First-principles data

r2SCAN run on Pb3SnS4 [Cmmm], on the lattice of Pb3SnSe4 finished: compression modulus = 37 GPa
r2SCAN run on Zr2Mo2CN3 [Imm2], +0.5% uniaxial strain along [010] finished: cell parameter a = 3.017 angstrom, unit cell dimension b = 11.59 angstrom, lattice constant c = 5.245 angstrom, mass per unit volume = 7.760 g/cm³, average distance from each atom to its closest neighbor = 2.194 angstrom, shortest C nearest-neighbour distance = 2.121 angstrom
HSE06 run on Sc5SeS4 [Immm] finished: E_form = -1.96 eV atom⁻¹
r2SCAN run on CdPo [F-43m] finished: volume = 38.5 A^3/atom [experimental value: volume 37.01 Å³/atom (diffraction)]
LDA run on YSc3O6 [R-3] finished: threshold energy for strong absorption (10 per micrometer) = 4.353 eV, R(589 nm) = 14.38 %, index of refraction n for 589 nm light = 2.221, Im(ñ) at 589 nm = 0.000, index of refraction n for 193 nm light = 2.302, Im(ñ) at 193 nm = 1.013
r2SCAN run on Ba3FeTa2O9 [P-3m1], (0001) in-plane biaxial strain of +3%, no out-of-plane cell relaxation finished: average distance from each atom to its closest neighbor = 2.191 angstrom, maximum distance from Ta to its first-shell neighbors = 2.125 angstrom
rev-vdW-DF2 run on barium hexafluoroplumbate [R-3] (remark: doubtful) finished: hole effective mass (harmonic mean over directions) = 3.980 m₀
PBEsol run on Ce2FeNiN [P4/mmm] finished: E_form = -0.57 eV atom⁻¹
PBEsol run on YCuGeS3 [P21/m] finished: softest optical mode frequency at q = 0 (negative if unstable) = 59.26 cm-1
PBEsol run on In2Al2PAs3 [Cmmm], under 2 GPa finished: volume = 19.6 A^3/atom
PBEsol+DMFT run on CrGeAl2 [I4/mmm], at 20 GPa finished: maximum long-time d-shell magnetic moment in the paramagnetic phase = 1.268 μ_B, largest unscreened (instantaneous) d-shell local moment = 2.201 μ_B
LDA (VWN) run on Tm2O2Te [P-3m1] finished: net magnetization = 0.67 μ_B/atom